First-principles data

Sc4InN5 (I4/mmm) by SevenNet-l3i5+D3(BJ) (machine-learned potential) → Hill shear modulus 125.4 GPa, Young's modulus (Voigt–Reuss–Hill average) 312.1 GPa, elastic tensor component C$_{11}$ 380.9 GPa, elastic tensor component C$_{12}$ 116.8 GPa, elastic tensor component C$_{13}$ 118.4 GPa, elastic tensor component C$_{33}$ 361.2 GPa
TiTaMoSi$_{6}$ (#3) by PET-MAD-S 1.6 (machine-learned potential) → Hill shear modulus 143.2 GPa, Young's modulus (Voigt–Reuss–Hill average) 335.4 GPa, Poisson's ratio from the Hill-averaged bulk and shear moduli 0.171, polycrystalline longitudinal sound velocity 7.376 km/s, speed of sound (shear waves, polycrystal) 4.647 km/s, θ$_{D}$ from elastic constants 636.0 K
MgO (#225) by LDA → Hill shear modulus 135.7 GPa, Young's modulus (Voigt–Reuss–Hill average) 322.6 GPa, elastic tensor component C$_{11}$ 325.1 GPa, elastic tensor component C$_{12}$ 96.24 GPa, elastic tensor component C$_{44}$ 152.1 GPa [measured: shear modulus 130.8 GPa, Young's modulus 300 GPa (rock-salt), C11 286 GPa (single crystal, 293 K, ultrasonic), C12 95.1 GPa (rock salt, single crystal, 300 K, Brillouin light scattering with XRD), C44 160 GPa]
Cs$_{2}$ReCl$_{6}$ (#225) by r2SCAN → Hill shear modulus 7.23 GPa, Young's modulus (Voigt–Reuss–Hill average) 18.35 GPa, elastic tensor component C$_{11}$ 20.93 GPa, elastic tensor component C$_{12}$ 9.44 GPa, elastic tensor component C$_{44}$ 8.43 GPa, largest on-site spin moment 2.485 μB
Li (#225) by MEAM (force field) → Hill shear modulus 5.62 GPa, Young's modulus (Voigt–Reuss–Hill average) 14.74 GPa, Poisson's ratio from the Hill-averaged bulk and shear moduli 0.311 [measured: Li (bcc, Im-3m): Poisson's ratio 0.36 (polycrystal, derived from measured elastic moduli); Li (phase not stated): Young's modulus 11.5 GPa (83 K, low reliability); Li (β (bcc, A2), Im-3m): shear modulus 4.2 GPa]
Mg$_{2}$AsI (#160) by PBEsol → Hill shear modulus 9.26 GPa, Young's modulus (Voigt–Reuss–Hill average) 24.63 GPa, elastic tensor component C$_{11}$ 56.72 GPa, elastic tensor component C$_{12}$ 31.65 GPa, elastic tensor component C$_{13}$ 9.61 GPa
CsBr (Pm-3m), on the lattice of TlBr by PBEsol → Hill shear modulus 23.03 GPa, Young's modulus (Voigt–Reuss–Hill average) 60.00 GPa, elastic tensor component C$_{11}$ 68.08 GPa, elastic tensor component C$_{12}$ 41.98 GPa, elastic tensor component C$_{44}$ 33.68 GPa [measured: unstrained CsBr (CsCl structure, Pm-3m): shear modulus 8.84 GPa (293 K, Hill average of single-crystal constants, ultrasonic pulse), Young's modulus 22.39 GPa (polycrystal, 298 K, Voigt-Reuss-Hill average of single-crystal constants, from single-crystal elastic constants)]
SrLi$_{9}$Co$_{2}$ (#191) by MACE-MPA-0 (machine-learned potential) → Hill shear modulus 8.66 GPa, Young's modulus (Voigt–Reuss–Hill average) 21.19 GPa, elastic tensor component C$_{11}$ 40.65 GPa, elastic tensor component C$_{12}$ 11.04 GPa, elastic tensor component C$_{13}$ 9.13 GPa, elastic tensor component C$_{33}$ 8.93 GPa